Simulation summary

HSE06 predicts that ordered Ga0.5Al0.5N in P4/mmm (+1% biaxial strain in the (100) plane) has a calculated band gap of 2.40 eV. RPA@r2SCAN predicts that LiScC in F-43m has an energy of formation of -0.38 eV/atom. PET-MAD-S 1.6+D3(BJ) (machine-learned potential) gives MgPb2I6 in C2/m an energy of formation of -1.14 eV/atom. PBEsol predicts that MgCd2Se2Te in Imm2 has an energy of formation of -0.68 eV/atom. HSE06 gives GaSe in Pnnm a volume of 26.6 Å³/atom. In experiments on GaSe (P63/mmc), the volume is 24.24 Å³/atom (diffraction). LDA (VWN) predicts that KSnSb in R3m (remark: doubtful: the gap is so narrow that the bands may be inverted) has a mean electron mass of 0.09 m_e. r²SCAN predicts that HfRhPdCu in Pmmm has a density of states within about 0.2 eV of the Fermi level of 0.214 states/eV per atom, a mean Fermi velocity of 3.574 10⁵ m/s, a Drude plasma energy (mean over directions) of 2.731 eV and a resistivity times mean free path, ρλ (mean over directions) of 39.92 10⁻¹⁶ Ω m². LDA predicts that ordered GaP0.5Sb0.5 in R3m (+2.4% uniaxial strain along [0001]) has a density of states within about 0.2 eV of the Fermi level of 0.055 states/eV per atom. PET-OMat-S (machine-learned potential) gives Zr2Ir3Cd2 in R-3m (remark: without LO-TO splitting) a top optical phonon of 193 cm-1. HSE06 predicts that rutile GeO2 in P42/mnm (+4.5% shear strain between [001] and [110]) has a mean distance to the nearest neighbour of 1.857 Å, a shortest distance from O to its first shell of neighbours of 1.841 Å and a longest distance from O to its first shell of neighbours of 1.910 Å. PBEsol gives MgScIrPt in F-43m (remark: without LO-TO splitting) a top optical phonon of 312 cm-1. PBEsol gives Ti3InSi2 in P4/mmm (remark: without LO-TO splitting) a top optical phonon of 363 cm-1. rev-vdW-DF2 gives rhombohedral graphite (C) in R-3m (at 4 GPa) a volume of 8.1 Å³/atom. When C (R-3m) at ambient pressure is measured, the volume is 8.74 Å³/atom (diffraction). r²SCAN gives HfZrTi2N2 in Pm a volume of 14.0 Å³/atom. N12 gives PdP2O6 in Pmna a volume of 14.4 Å³/atom. In experiments on it, the volume is 13.41 Å³/atom (diffraction). PBEsol gives VFe2Ga in Fm-3m an energy of formation of -0.38 eV/atom.